DFT results

With DFT-LDA, we obtain for Zr3Ta3C4Ge2 (P3m1) an average volume per atom of 17 A^3/atom. Calculations on MgO2 (R-3m) with DFT (PBEsol) yield an average volume per atom of 10 A^3/atom. With PW91, we obtain for rhombohedral zinc platinum fluoride ZnPtF<sub>6</sub> (R-3) an average volume per atom of 13 A^3/atom. Measurements on ZnPtF6 (R-3) find a volume of 12.37 Å³/atom (diffraction). Calculations on trigonal gallium indium antimonide GaInSb<sub>2</sub> (P3m1) with DFT-LDA yield an average volume per atom of 31 A^3/atom. Calculations on monoclinic rubidium potassium iron oxide Rb<sub>2</sub>K<sub>4</sub>Fe<sub>2</sub>O<sub>5</sub> (C2/m) with PBE+U yield an average volume per atom of 22 A^3/atom. Calculations on rhombohedral titanium niobium vanadium nitride Ti<sub>2</sub>NbVN<sub>4</sub> (R3m) (-1.5% biaxial strain in the (10-10) plane) with DFT (PBEsol) yield an average volume per atom of 9 A^3/atom. Calculations on monoclinic tin silicide SnSi<sub>4</sub> (Cm) with MACE-MPA-0 (machine-learned potential) yield an average volume per atom of 23 A^3/atom. Calculations on Cd2SeTe (R3m) with DFT (PBEsol) yield an average volume per atom of 31 A^3/atom. With DFT (PBE), we obtain for rhombohedral C1 Si1 Ta1 V1 (R3m) an average volume per atom of 13 A^3/atom. Calculations on hexagonal hafnium tungsten nitride HfWN<sub>2</sub> (P-6) (+0.75% biaxial strain in the (0001) plane) with PET-MAD-S 1.6 (machine-learned potential) yield an average volume per atom of 12 A^3/atom. With SevenNet-0 (machine-learned potential), we obtain for Ir2Cu (I4/mcm) an average volume per atom of 14 A^3/atom. Calculations on monoclinic Ge1 Si3 Sn2 (Cm) with MACE-MPA-0 (machine-learned potential) yield an average volume per atom of 25 A^3/atom.